chalcopyrite Sb2SiZn / PET-MAD-S 1.6 (machine-learned potential) / Voigt–Reuss–Hill shear modulus: 30.42 GPa / modulus of elasticity (Hill average): 77.13 GPa / C11: 81.87 GPa / C12: 41.83 GPa / C13: 42.00 GPa / C33: 83.00 GPa
Cs2Cd2BrCl5 in Cm / PET-MAD-S 1.6 (machine-learned potential) / formation energy: -1.73 eV/atom
tetragonal ordered ZnS0.75Se0.25 in P-4m2, tetragonal, at 8 GPa / DD-r2SCANH+SOC / calculated smallest direct gap: 3.865 eV
TiMnCoSn in F-43m, +3% biaxial strain in the (001) plane / DFT-r2SCAN / calculated bandgap energy: 0.00 eV
cubic Kr in Pm-3n, cubic, at 3 GPa / ωB97X / calculated bandgap energy: 12.91 eV; vs experiment: Kr (solid, Fm-3m) at ambient pressure: band gap = 11.7 eV (from Wannier series limit, n=2 and 3 lines, optical exciton series)
tetragonal ordered HgSn0.5Si0.5As2 in I-42m, tetragonal / DFT-HSE06 / lowest optical-branch frequency at the BZ center (negative for an imaginary mode): 22.22 cm^-1
hexagonal InO2Pd in P63/mmc, hexagonal / SevenNet-l3i5 (machine-learned potential) / lowest optical-branch frequency at the BZ center (negative for an imaginary mode): 41.53 cm^-1
orthorhombic ordered AuGe0.5Si0.5S2 in Fmm2, orthorhombic / DFT-PBEsol / volume per atom: 20.3 Å^3/atom
trigonal Cu2InLaO4 in P-3m1, trigonal / OFR2 (remark: doubtful) / harmonic mean of the directional hole effective masses: 1.956 m_0
CuAg in P-6m2, on the lattice of PdAg / DFT-HSE06 / DOS within ~0.2 eV of EF: 0.253 states/eV per atom / average Fermi velocity: 14.17 10⁵ m/s
monoclinic AgAlF6Rb in C2, monoclinic, on the lattice of RbAgGaF6 / PBEsol+D3(BJ) (remark: doubtful: the average over energy may be far from the value at the Fermi level itself, and can even change the other way) / DOS within ~0.2 eV of EF: 0.682 states/eV per atom
α-Ge3N4, -2.4% uniaxial strain along [11-20] / DFT-r2SCAN / lowest optical-branch frequency at the BZ center (negative for an imaginary mode): 116.8 cm^-1 / one-third of the trace of the high-frequency dielectric tensor: 4.760 / mean long-wavelength refractive index: 2.182; vs experiment: unstrained Ge3N4 (Fd-3m): refractive index = 2.4 (Brillouin scattering combined with laser ultrasonics)